Computed values

| compound | symmetry | case | method | remark | cell volume per atom [Å³ per atom] | lab value |
|---|---|---|---|---|---|---|
| Sn4MgSeTe4 | I4mm, #107 | - | DFT (PBE) | - | 30.9 | - |
| CuMg6S7 | R-3m, #166 | - | DFT (PBE) | - | 17.4 | - |
| GeSiO4 | P2 | - | DFT (PBEsol) | - | 13.2 | - |
| Mg2Li2CO | R3m, #160 | under 1.5 GPa pressure | DFT (PBEsol) | - | 11.1 | - |
| defect chalcopyrite zinc thiogallate | - | (001) biaxial strain, ε = +1% | r2SCAN meta-GGA | - | 21.1 | - |
| Co3Au3Sn2 | R3m | at 4 GPa | PET-OMat-S (machine-learned potential) | - | 17.0 | - |
| RuTeSe | Pmn21, #31 | - | DFT (PBEsol) | - | 20.2 | - |
| wurtzite cadmium(II) sulfide | P63mc, #186 | - | BLYP | - | 27.7 | volume = 25.12 Å³/atom (diffraction) |
| TaMo2 | Fmmm | - | EAM (force field) | - | 16.3 | - |
| In4TeSeS2 | P3m1 | +2% biaxial strain in the (0001) plane | MACE-MPA-0+D3(BJ) (machine-learned potential) | - | 30.7 | - |
| orthorhombic magnesium silicon nitride | - | (010) biaxial strain, ε = +2% | r2SCAN meta-GGA | - | 10.9 | - |
| NiBe3CsF9 | P-6c2, #188 | - | PBE+U | - | 14.3 | - |
| GaIn3Sb2P2 | Cmm2, #35 | under 3 GPa pressure | PET-MAD-S 1.6 (machine-learned potential) | - | 27.2 | - |
| TiGe2O6 | C222, #21 | - | DFT (PBEsol) | - | 17.7 | - |
| SiO2 | P6222 | -1.5% biaxial strain in the (11-20) plane | BKS (force field) | - | 13.6 | unstrained SiO2 (P6222): volume = 13.23 Å³/atom (diffraction) |
| SnSi3O8 | C2, #5 | under uniaxial strain of +0.5% in the [001] direction | rigid-ion Morse (force field) | - | 14.9 | - |
| Ga3Te2S | P3m1 | P3m1 order with 33% unlike pairs | PET-MAD-S 1.6 (machine-learned potential) | - | 22.7 | - |
| Zr3GeO8 | I-42m, #121 | under uniaxial strain of -1% in the [110] direction | DFT (PBE) | - | 11.2 | unstrained Zr3GeO8 (I-42m): volume = 10.91 Å³/atom (diffraction) |
| γ′-Co3Ta | - | - | DFT (PBEsol) | - | 11.5 | volume = 12.36 Å³/atom (diffraction) |
| CsCl-type RhMn | - | (001) biaxial strain, ε = -1% | revPBE | - | 14.2 | unstrained RhMn (Pm-3m): volume = 14.20 Å³/atom (diffraction) |
| MoRu | P4/mmm | - | DFT (PBE) | - | 15.0 | - |
| manganese metal | Im-3m, #229 | - | MACE-MPA-0 (machine-learned potential) | not the ground state | 11.0 | Mn (I-43m): volume = 12.21 Å³/atom (298 K, diffraction) |
| SbTaC2 | P63mc, #186 | - | DFT (PBEsol) | doubtful: it relaxed to a cell whose proportions differ from the given one's by over 8% | 17.9 | - |
| monoclinic hafnium dioxide | P21/c, #14 | (001) biaxial strain, ε = -0.75% | DFT (PBE) | - | 11.6 | unstrained HfO2 (P21/c): volume = 11.53 Å³/atom (diffraction) |